Computed values

At the HSE06 level, Heusler Rh2CuSn (Fm-3m) (remark: without LO-TO splitting) shows a highest zone-center phonon frequency of 212 cm-1.

At the MACE-MPA-0 (machine-learned potential) level, tetragonal Nb₄N₅ (I4/m) (+0.75% uniaxial strain along [100]) (remark: without LO-TO splitting) shows a highest zone-center phonon frequency of 508 cm-1.

At the PBEsol level, orthorhombic Y₂Pd₄AlGa₃ (Amm2) (remark: without LO-TO splitting) shows a highest zone-center phonon frequency of 343 cm-1.

At the HSE06 level, Ca6Sn2O (Fm-3m) (remark: without LO-TO splitting) shows a highest zone-center phonon frequency of 319 cm-1.

At the PBEsol level, Sr4MgAg (P4/mmm) (remark: without LO-TO splitting) shows a highest zone-center phonon frequency of 164 cm-1.

At the r2SCAN level, monoclinic InAl₂GaAsP₃ (Pm) (remark: without LO-TO splitting) shows a highest zone-center phonon frequency of 428 cm-1.

According to r2SCAN, tetragonal AlInN₂ (P4̄m2) (remark: without LO-TO splitting) has a highest zone-center phonon frequency of 648 cm-1.

According to HISS, orthorhombic NbAsS (Immm) (remark: doubtful: it relaxed to a cell whose proportions differ from the given one's by over 8%; without LO-TO splitting) has a highest zone-center phonon frequency of 363 cm-1.

At the rVV10 level, trigonal ZrHf₂S₃Se₃ (P3m1) (remark: without LO-TO splitting) shows a highest zone-center phonon frequency of 312 cm-1.

At the r2SCAN level, tetragonal ZrCr₅Ga₂ (P4̄m2) (remark: without LO-TO splitting) shows a highest zone-center phonon frequency of 334 cm-1.

At the PBEsol level, orthorhombic NbMo (Cmmm) (remark: without LO-TO splitting) shows a highest zone-center phonon frequency of 252 cm-1.

According to MACE-MPA-0 (machine-learned potential), tetragonal CaPdZn₆ (P4/mmm) (remark: without LO-TO splitting) has a highest zone-center phonon frequency of 178 cm-1.

According to PBEsol+D3, GaAs (remark: without LO-TO splitting) has a highest zone-center phonon frequency of 273 cm-1. When it is measured, the highest zone-centre phonon is 269.1 cm⁻¹ (polycrystal, 295 K, micro-Raman).

According to rVV10, monoclinic Au₄H₄SeS₃ (Cm) (remark: without LO-TO splitting) has a highest zone-center phonon frequency of 2417 cm-1.

At the HSE06 level, tetragonal ScAg₅ (P4/mmm) (remark: without LO-TO splitting) shows a highest zone-center phonon frequency of 190 cm-1.

At the r2SCAN level, tetragonal Cs₃RbTe₂ (P4̄m2) (-1.5% biaxial strain in the (001) plane) (remark: without LO-TO splitting) shows a highest zone-center phonon frequency of 81 cm-1.